In experiments on BaB6 (Pm-3m), the Young's modulus is 385 GPa (298 K). We ran r2SCAN meta-GGA on BaB₆ in Pm3̄m, no. 221 and found that its Hill shear modulus is 138.8 GPa, its isotropic Young's modulus in the Voigt–Reuss–Hill (VRH) scheme is 318.0 GPa, its elastic modulus C11 is 394.8 GPa, its elastic modulus C12 is 26.69 GPa, its elastic modulus C44 is 114.8 GPa and its Poisson's ratio (Voigt–Reuss–Hill average) is 0.145.
When ordered VMoGe₁.₅Si₂.₅ in Amm2, no. 38 is calculated with MACE-MPA-0 (machine-learned potential), the Hill shear modulus is 136.5 GPa, the isotropic Young's modulus in the Voigt–Reuss–Hill (VRH) scheme is 331.2 GPa, the Poisson's ratio (Voigt–Reuss–Hill average) is 0.213, the v_L (polycrystal) is 7.563 km/s, the polycrystalline transverse sound velocity is 4.564 km/s and the Debye temperature from elastic constants is 626.8 K.
When ordered AlAs₀.₅Sb₀.₅ in P4̄m2, no. 115 (constrained to the Ga₂AsSb lattice) is calculated with PET-MAD-S 1.6 (machine-learned potential), the Hill shear modulus is 33.37 GPa, the isotropic Young's modulus in the Voigt–Reuss–Hill (VRH) scheme is 84.70 GPa, the elastic modulus C11 is 111.2 GPa, the elastic modulus C12 is 25.40 GPa, the elastic modulus C13 is 46.38 GPa and the elastic modulus C33 is 91.32 GPa.
When LuLaO₃ in P3m1, no. 156 is calculated with DFT (PBEsol), the Hill shear modulus is 30.29 GPa, the isotropic Young's modulus in the Voigt–Reuss–Hill (VRH) scheme is 84.64 GPa, the elastic modulus C11 is 225.2 GPa, the elastic modulus C12 is 157.6 GPa and the elastic modulus C13 is 90.88 GPa.
We ran DFT (PBE) on BaSiO₃ in Amm2, no. 38 and found that its Hill shear modulus is 50.39 GPa, its isotropic Young's modulus in the Voigt–Reuss–Hill (VRH) scheme is 125.3 GPa, its Poisson's ratio (Voigt–Reuss–Hill average) is 0.244, its v_L (polycrystal) is 5.406 km/s and its polycrystalline transverse sound velocity is 3.147 km/s.
In the lab, HfSiO4 (I41/amd) shows a Young's modulus of 297 GPa (powder, nanoindentation). We ran PET-OMat-S (machine-learned potential) on HfSiO₄ in Cmmm, no. 65 and found that its Hill shear modulus is 132.0 GPa and its isotropic Young's modulus in the Voigt–Reuss–Hill (VRH) scheme is 334.7 GPa.
When Hf₂GdGe₂ in I4/mmm, no. 139 is calculated with PET-OMat-S (machine-learned potential), the Hill shear modulus is 35.40 GPa, the isotropic Young's modulus in the Voigt–Reuss–Hill (VRH) scheme is 93.75 GPa, the elastic modulus C11 is 104.2 GPa, the elastic modulus C12 is 73.42 GPa, the elastic modulus C13 is 71.16 GPa and the elastic modulus C33 is 181.7 GPa.
When ordered Cd₀.₅Zn₀.₅S₀.₇₅Se₀.₂₅ in P3m1, no. 156 is calculated with Stillinger-Weber (force field), the Hill shear modulus is 36.61 GPa, the isotropic Young's modulus in the Voigt–Reuss–Hill (VRH) scheme is 94.28 GPa, the elastic modulus C11 is 125.5 GPa, the elastic modulus C12 is 50.13 GPa, the elastic modulus C13 is 45.71 GPa and the elastic modulus C33 is 131.6 GPa.